Calculated properties

RbCoCrF6 (space group C2/m, no. 12) / r2SCAN+U / enthalpy of formation -2.86 eV per atom
Sr4CaO5 (space group C2/m, no. 12) / DFT-HSE06 / net magnetic moment μ 0.00 μB per atom
Lu2Hf5O13 (space group P1, no. 1) / r2SCANh / computed minimum direct band gap 5.98 eV / computed fundamental gap including spin–orbit effects 5.85 eV / mass density 10.33 g cm⁻³ / E_hull (compound itself excluded from the hull) 21 meV/atom
NaLuS2 (space group R-3m, no. 166) / HSEsol / computed minimum direct band gap 4.21 eV / mass density 5.12 g cm⁻³ / E_hull (compound itself excluded from the hull) -174 meV/atom
TlCr2F7 (space group C2/m) / DFT-HSE06 / computed Eg 3.91 eV
Li2MnF5 (space group C2/c) / r2SCAN+rVV10 / modulus of rigidity (G) 29 GPa / modulus of elasticity in tension 75 GPa
Y2Au2Zn (space group Immm, no. 71) / DFT-r2SCAN / net magnetic moment μ 0.00 μB per atom
CaMn3Si2 (space group P6/mmm) / DFT-r2SCAN / net magnetic moment μ 0.00 μB per atom
monoclinic YNiO3 perovskite / r2SCAN+U / computed Eg 0.35 eV
antifluorite Na2S (space group Fm-3m, no. 225) / G0W0 from r2SCAN / computed direct–fundamental quasiparticle gap difference (G₀W₀, electron–hole interaction neglected) 0.00 eV
wurtzite-derived Zn3MoN4 / GW (G0W0 from r2SCAN) / computed Eg 3.34 eV
rhombohedral Cr2S3 (space group R-3, no. 148) / DFT-r2SCAN / maximum local magnetic moment 2.65 μB / saturation magnetization 0.00 T / lowest energy among non-FM spin configurations, referenced to FM -19 meV per magnetic atom; vs measured: ordered moment 1.36 μB (β, for Cr, 4.2 K, Cr II site)
BaThS6 (space group Pm-3, no. 200), start: r²SCAN / GW (G0W0 from r2SCAN) / computed Eg 2.15 eV
BaFeNS (space group Cmcm) / r2SCAN+rVV10 / net magnetic moment μ 0.00 μB per atom
MgTi2H6 (space group P-3m1, no. 164) / DFT-PBE / atomic volume 7.5 Å^3/atom
Cs2AgCuO2 (space group C2/m, no. 12) / r2SCANh / atomic volume 27.9 Å^3/atom
MnF3 (space group C2/c, no. 15) / DFT-HSE06 / computed Eg 2.37 eV
Ca(ClO4)2 (space group P-1, no. 2) / DFT-r2SCAN / net magnetic moment μ 0.00 μB per atom
Fe2GeN3 (space group C2221, no. 20) / DFT-r2SCAN / maximum local magnetic moment 3.27 μB / saturation magnetization 0.00 T / lowest energy among non-FM spin configurations, referenced to FM -321.6 meV per magnetic atom
WC-type ZrTe / r2SCAN+rVV10 / atomic volume 24.0 Å^3/atom; vs measured: volume 23.63 Å³/atom (diffraction)
SrBr2 (space group Pnnm, no. 58) / DFT-r2SCAN / atomic volume 38.3 Å^3/atom; vs measured: SrBr2 (P4/n): volume 32.22 Å³/atom (diffraction)
NiMnSbO6 (space group P42nm, no. 102) / DFT-r2SCAN / enthalpy of formation -1.53 eV per atom
Gd2LuPt2 (space group P4/mbm, no. 127) / DFT-r2SCAN / bulk modulus 95 GPa
EuNiCuP2 (space group I-4m2) / DFT-r2SCAN / enthalpy of formation -0.84 eV per atom
MgV2O3 (space group P-3m1, no. 164) / r2SCAN+rVV10 / enthalpy of formation -2.51 eV per atom
Heusler LiAg2Sn (space group Fm-3m, no. 225) / DFT-PBE / net magnetic moment μ 0.00 μB per atom
NdBi2O4Cl (space group P4/mmm) / r2SCAN+rVV10 / bulk modulus 79 GPa
Na2CdSe2 (space group Cc, no. 9), metal: Na / r2SCAN+rVV10 / lower limit of the electrochemical stability window vs. Na 1.08 V / gravimetric sodium storage capacity in the initial reduction step 169 mAh/g / Vox vs. Na 1.78 V / Qox (first step, Na extraction) 28 mAh/g
LiGd2RuO6 (space group P21/c, no. 14) / DFT-PBE / maximum local magnetic moment 6.76 μB / saturation magnetization 1.09 T
CsRbPaF7 (space group P2/c, no. 13) / DFT-HSE06 / computed minimum direct band gap 6.83 eV
CsAu2Sb (space group P6222, no. 180) / DFT-HSE06 / enthalpy of formation -0.42 eV per atom
BaPdP2 (space group Cmcm) / DFT-r2SCAN / modulus of rigidity (G) 31 GPa / modulus of elasticity in tension 79 GPa